First-principles data

orthorhombic inverse perovskite Ca3GeO (space group Pnma, No. 62)
functional: HSE06
calculated smallest direct gap: 0.68 eV
lab value: Ca3GeO (Imma): optical gap 0.8 eV (from a Tauc plot for a direct gap, at room temperature, by diffuse reflectance, on a pressed powder)

In2Ga3As3S3 (space group P31m, No. 157), temperature: 900, bands: hse06, carriers: electrons, doping: 19
functional: perturbation theory (r2SCAN)
high-frequency dielectric constant used as input to AMSET: 8.2

Bi2SeS2 (space group R-3m), (0001) surface
functional: r2SCAN+D4
E_vac − E_VBM: 6.44 eV

CaGaO(BO3) (space group Ccc2, No. 37), temperature: 300, grain: 20
functional: r2SCAN
κL along the highest-κ direction at room temperature (r2SCAN, BTE): 4.08 W m⁻¹ K⁻¹
Tr(κL)/3 of the isotopically pure material at room temperature (BTE, r2SCAN functional): 3.45 W m⁻¹ K⁻¹
4-phonon to total scattering rate ratio for heat-carrying modes (phonon BTE, r2SCAN, 300 K): 16.1 %
phonon MFP at 50% of cumulative κL at room temperature from the Boltzmann transport equation with r2SCAN: 41.3 nm
lattice thermal conductivity κa at room temperature from r2SCAN BTE calculations: 3.28 W m⁻¹ K⁻¹
lattice thermal cond. κ_latt ∥ b (T = 300 K, r2SCAN, Boltzmann eq.): 2.95 W m⁻¹ K⁻¹

Mg2Sn3O8 (space group P4332, No. 212)
functional: G0W0 from r2SCAN, with spin-orbit coupling where it matters, at 300 K
G0W0 hole density-of-states effective mass: 12.71 mₑ

Mg2TaAlB8 (space group P6/mmm, No. 191)
functional: r2SCAN, harmonic
frequency of the lowest-lying optic mode at the Brillouin-zone centre (r²SCAN, imaginary taken as negative): 88 cm-1
highest zone-centre mode frequency from r²SCAN, neglecting LO–TO splitting: 924 cm-1
DFT (r2SCAN) frequency of the lowest-lying period-doubling lattice mode (imaginary taken as negative): 35 cm-1
frequency of the most unstable phonon mode from r2SCAN (negative, or 0 if all modes are stable): 0 cm-1
upper limit of the r2SCAN phonon spectrum: 934 cm-1
phonon DOS centroid (r2SCAN): 510 cm-1

Ca3AgO4 (space group Pm-3m, No. 221)
functional: r2SCAN
calculated density: 4.55 g cm⁻³
energy above the lowest-energy combination of other phases: 7 meV atom⁻¹
cohesive energy of the solid: 5.03 eV per atom
N(EF): 0.16 per eV per atom

La7Rh5 (space group Cm, No. 8)
functional: r2SCAN
heat of formation: -0.66 eV per atom

LiGaSe2 (space group I-42d)
functional: HSE06
calculated band gap: 3.17 eV
lab value: band gap 3.4 eV (powder, optical band gap)

B4C (boron carbide) (space group Cm, No. 8)
functional: HSE06
aa component of the lattice thermal conductivity tensor at room temperature (phonon Boltzmann equation, DFT-HSE06): 168.12 W m⁻¹ K⁻¹
lattice thermal conductivity along the b axis at room temperature from the Boltzmann transport equation with HSE06: 173.60 W m⁻¹ K⁻¹
lattice thermal conductivity along the c axis at room temperature (BTE, HSE06): 171.92 W m⁻¹ K⁻¹
HSE06 BTE mean free path Λ50 at 50% thermal conductivity accumulation at room temperature: 458.4 nm
mean phonon thermal conductivity κph at room temperature for isotopically pure material (Boltzmann transport, HSE06): 201.89 W m⁻¹ K⁻¹
Γ_4ph/Γ_total of heat-carrying modes (300 K, BTE, HSE06): 0.9 %
lab value: B4C (R-3m): thermal conductivity 28 W/(m K) (ceramic, 303 to 373 K), thermal conductivity 28.8 W/(m K) (ceramic, 298 K)

AuTe2I (space group Pmma)
functional: G0W0 from r2SCAN
excited-electron lifetime at 2 eV from one-shot GW: 7.9 fs
G0W0 electron inelastic scattering length at 2 eV: 1.92 nm
G0W0 electron inelastic scattering length at 5 eV: 2.2 nm
G0W0 quasiparticle lifetime of holes 2 eV below the Fermi level: 5.5 fs
hole λ_inel (2 eV, G₀W₀): 2.1 nm

MgZrO3 (magnesium zirconate) (space group R3c, No. 161)
functional: HSE06
remark: without LO-TO splitting
highest phonon wavenumber at q = 0 (without LO–TO splitting): 752 cm-1

Hf2InN (space group P63/mmc, No. 194), temperature: 300, grain: 20, mass of: N, mass: 56.0
functional: Boltzmann equation in r2SCAN, with N's mass set to 56
remark: without scattering by electrons; metallic, and in good metals electrons carry most of the heat; the lattice part leaves out scattering by electrons, so may be too high
b-axis lattice thermal conductivity at room temperature (BTE, r2SCAN) with the atomic mass of one element changed: 16.21 W m⁻¹ K⁻¹
κph ∥ c (300 K, phonon BTE, DFT-r2SCAN, modified mass for one element): 8.68 W m⁻¹ K⁻¹
average lattice thermal conductivity at room temperature for a grain size of 20 nm (BTE, r2SCAN, atomic mass of one element modified): 5.25 W m⁻¹ K⁻¹

Y3Ge2 (space group P4/mbm, No. 127)
functional: linear response in PBEsol
electron-phonon coupling constant λ: 0.67

ordered Cd0.8Zn0.2Te (space group R3m, No. 160), temperature: 300
functional: PBEsol
phonon thermal conductivity κph in the best heat-conducting direction at room temperature (Boltzmann transport, PBEsol functional): 3.95 W m⁻¹ K⁻¹
average lattice thermal conductivity of the isotopically pure crystal at room temperature (BTE, PBEsol): 3.92 W m⁻¹ K⁻¹
proportion of heat-carrying phonon scattering caused by 4-phonon interactions at room temperature (Peierls-Boltzmann equation, DFT-PBEsol): 29.1 %
Λ50 (PBEsol phonon BTE, 300 K): 107.5 nm
phonon thermal conductivity in the a direction at room temperature from the BTE with PBEsol force constants: 3.95 W m⁻¹ K⁻¹
PBEsol phonon thermal conductivity in the b direction at room temperature from Boltzmann transport theory: 3.95 W m⁻¹ K⁻¹

AuCu3-type YPd3(111) slab
functional: r2SCAN
surface energy per unit area: 1.49 J m-2